Computed values

Calculations on wurtzite MgTe in P63mc with PBEsol+D3 yield a calculated electronic band gap of 2.36 eV. When it is measured, the band gap is 3.49 eV (β, wurtzite, direct).
With PBE+D3(BJ), we obtain for Ga2SeS in P-3m1 a calculated electronic band gap of 1.20 eV.
With DFT-r2SCAN, we obtain for monoclinic Sb₂AsPO₈ in Pm a calculated electronic band gap of 3.41 eV.
With DFT (LDA), we obtain for a sheet of GeBi2Te4 in R-3m (2 layers) a calculated electronic band gap of 0.58 eV. As measured, bulk GeBi2Te4 (R-3m) has a band gap of 0.2 eV (0 K).
With DFT-HSE06, we obtain for monoclinic Cd₄HgTe₂Se₃ in Cm a calculated electronic band gap of 0.98 eV.
With DFT-HSE06, we obtain for a 2D form of alpha-stannous selenide in Pnma (1 layer) (remark: doubtful) a calculated electronic band gap of 1.50 eV. When SnSe (alpha phase, Pnma) is measured, the band gap is 1.4 eV (few layers, film, 6 layers, 4.2 K, scanning tunneling spectroscopy).
Calculations on 2H-vanadium(IV) telluride with rev-vdW-DF2 yield a calculated electronic band gap of 0.00 eV.
With RPBE, we obtain for the (110) surface of rock-salt PbSe in Fm-3m (13.2 Å film) a calculated electronic band gap of 1.03 eV. In experiments on bulk PbSe (Fm-3m), the band gap is 0.27 eV (powder, diffuse reflectance).
Calculations on trigonal indium gallium aluminum antimonide (InGaAlSb₃) in P3m1 with revTPSS (remark: doubtful: so small a gap may close between the k-points) yield a calculated electronic band gap of 0.02 eV.
Calculations on a (11-20)-oriented trigonal Ga₂PAs surface in P3m1 (7.9 Å film) with HSE06@PBE yield a calculated electronic band gap of 2.18 eV. Experiment gives bulk Ga2PAs (alloy, F-43m) a band gap of 2.0 eV (300 K).
With MS2, we obtain for a (001)-oriented face-centered cubic aluminium surface (6.0 Å film) a calculated electronic band gap of 0.00 eV. In experiments on bulk Al (Fm-3m), the band gap is 0 eV (a metal, no gap).
Calculations on the (10-10) surface of wurtzite ZnS in P63mc (13.3 Å film) with PBE+D3 yield a calculated electronic band gap of 2.17 eV. Experiment gives bulk ZnS (2H, P63mc) a band gap of 3.91 eV (2 K, gap at Gamma).
With HSE03, we obtain for orthorhombic titanium(IV) oxide in Pnma a calculated electronic band gap of 4.19 eV. As measured, TiO2 (phase not stated) has a band gap of 3.05 eV (at T above 800 K).
Calculations on tetragonal GeSiO₄ in P-42₁m with DFT-PBEsol yield a calculated electronic band gap of 2.98 eV.
With DFT-PBEsol, we obtain for a (100) film of Ta6C5Si (about 10 Å thick ({110} on the underlying cubic axes), with Mo for the outermost Ta) a calculated electronic band gap of 0.00 eV.
Calculations on trigonal BaNbSbO₆ in P312 with DFT-r2SCAN yield a calculated electronic band gap of 3.06 eV.